Computed values

NbTaSe5 (space group No. 8) / HSE06@PBE / calculated bandgap: 1.00 eV
ilmenite-type ZnSnO3 (space group R-3) / HSE06@PBE / calculated bandgap: 3.24 eV [measured: band gap = 3.7 eV (powder, optical absorption)]
ordered In0.5Ga0.5N (space group No. 31) / PBE / calculated bandgap: 0.33 eV [measured: In0.5Ga0.5N (alloy, wurtzite, P63mc): band gap = 1.75 eV (film, 295 K, optical absorption)]
Ni5Co4Fe3 (space group No. 10) / LDA / calculated bandgap: 0.00 eV